DFT results

mBEEF predicts that KAgGa2S4 (space group I-42m, tetragonal) has a calculated minimum direct energy gap of 1.546 eV.

DD-PBE0 predicts that chalcopyrite CuGaTe2 (space group I-42d, tetragonal) (under uniaxial strain of +3% in the [110] direction, other dimensions fixed) has a calculated minimum direct energy gap of 0.724 eV. Experiment gives unstrained CuGaTe2 (chalcopyrite, I-42d) a band gap of 1.23 eV.

HISS predicts that Cd2GeSiAs4 (space group I-4, tetragonal) (P = 3 GPa) has a calculated minimum direct energy gap of 1.703 eV.

HSE06 hybrid DFT predicts that CsLiMgO2 (space group C2/m, monoclinic) has a calculated minimum direct energy gap of 5.070 eV.

evGW@r²SCAN predicts that CsH2I (space group Pmmn, orthorhombic) (+1.6% equibiaxial strain in (001)) has a calculated minimum direct energy gap of 7.963 eV.

HSE06 hybrid DFT gives K2BaTa2O7 (space group I4/mmm, tetragonal) (P = 8 GPa) a calculated minimum direct energy gap of 3.982 eV.

HISS predicts that Pb2SnSSe2 (space group Imm2) has a calculated minimum direct energy gap of 0.493 eV and a reciprocal of the direction-averaged inverse hole effective mass of 0.107 m_e.

DFT (PBEsol) predicts that ordered Ga0.5Al0.5N (space group R-3m, rhombohedral) (P = 9 GPa) has a calculated minimum direct energy gap of 2.744 eV.

evGW0@PBEsol predicts that Ba2CuAgCd2S5 (space group Cm, monoclinic) has a calculated minimum direct energy gap of 1.790 eV.

HSE03+SOC predicts that ordered Cd0.6Mg0.4S (space group I-4m2, tetragonal) has a calculated minimum direct energy gap of 2.656 eV.

r²SCAN+rVV10 gives AlB4N5 (space group R3m, rhombohedral) (+1% equibiaxial strain in (0001)) a calculated minimum direct energy gap of 4.768 eV.

mBJ+SOC predicts that InAl2P3 (space group P3m1, trigonal) (P = 2 GPa) has a calculated minimum direct energy gap of 2.768 eV.

HSE06 hybrid DFT gives ordered Al0.25In0.75N (space group Pm-3m, cubic) a calculated minimum direct energy gap of 2.713 eV.

TASK gives Li2TeO3 (space group P321, trigonal) a calculated minimum direct energy gap of 4.243 eV.

LC-ωPBE gives ordered Mg0.5Zn0.5Se (space group P-4m2, tetragonal) a calculated minimum direct energy gap of 7.514 eV.

N12-SX gives Sn3S2Se (space group Immm) (on the lattice of Pb3S2Se) a calculated minimum direct energy gap of 0.241 eV.

HSE06 hybrid DFT predicts that Cs2TlVSe4 (space group I-42m) (at 2 GPa) has a calculated minimum direct energy gap of 2.308 eV.

HSE06 hybrid DFT predicts that TeO2 (space group Fdd2, orthorhombic) (remark: doubtful: it relaxed to a cell whose proportions differ from the given one's by over 8%) has a calculated minimum direct energy gap of 5.358 eV. When TeO2 (alpha-TeO2 (paratellurite), P41212) is measured, the smallest direct gap is 3.79 eV (powder, diffuse reflectance spectroscopy).

HSE03 predicts that Al6P5As (space group P3m1) (at 1 GPa) has a calculated minimum direct energy gap of 2.814 eV.

PBEsol+D3(BJ) predicts that greenockite (CdS) (uniaxially strained by +1% along [0001]) has a calculated minimum direct energy gap of 0.998 eV. In the lab, unstrained CdS (wurtzite, P63mc) shows a band gap of 2.42 eV (at Γ).

DFT-LDA predicts that CsCuSe (space group Cmcm, orthorhombic) has a calculated minimum direct energy gap of 1.639 eV.

DD-RSH-CAM predicts that SrSnV2O8 (space group P-3m1, trigonal) (-1.5% equibiaxial strain in (11-20)) has a calculated minimum direct energy gap of 6.976 eV.

WC predicts that BSiAsN4 (space group R3, rhombohedral) has a calculated minimum direct energy gap of 4.150 eV.

HSE06 hybrid DFT gives RbTaSCl4 (space group C2, monoclinic) (+1% equibiaxial strain in (010)) a calculated minimum direct energy gap of 3.614 eV.

optB88-vdW predicts that Zn5S3SeTe (space group R3m, rhombohedral) has a calculated minimum direct energy gap of 0.197 eV.

DSH predicts that Sr2CdO3 (space group Imm2) has a calculated minimum direct energy gap of 4.419 eV.

ωB97X predicts that CsPSSe2 (space group Immm, orthorhombic) (under uniaxial strain of +1.6% in the [100] direction, other dimensions fixed) has a calculated minimum direct energy gap of 7.014 eV and a σ (uniaxial, tension positive) of 0.465 GPa.

revPBE0 gives InAlB2N4 (space group Pm, monoclinic) (uniaxially strained by -2.25% along [001]) a calculated minimum direct energy gap of 4.443 eV.

DFT-LDA predicts that Cs3TaS2Se2 (space group Fmm2, orthorhombic) (+2% equibiaxial strain in (001)) has a calculated minimum direct energy gap of 2.366 eV.

HSE06 hybrid DFT predicts that Cd2SiTe4 (space group I-42m, tetragonal) has a calculated minimum direct energy gap of 2.380 eV.

r2SCAN meta-GGA gives K2Li4BiAs (space group Pmm2, orthorhombic) a calculated minimum direct energy gap of 0.758 eV.

DFT (PBEsol) gives Sn4Se3S (space group Cm) a calculated minimum direct energy gap of 1.027 eV. As measured, Sn4Se3S (alloy, Pnma) has a band gap of 0.99 eV (77 K).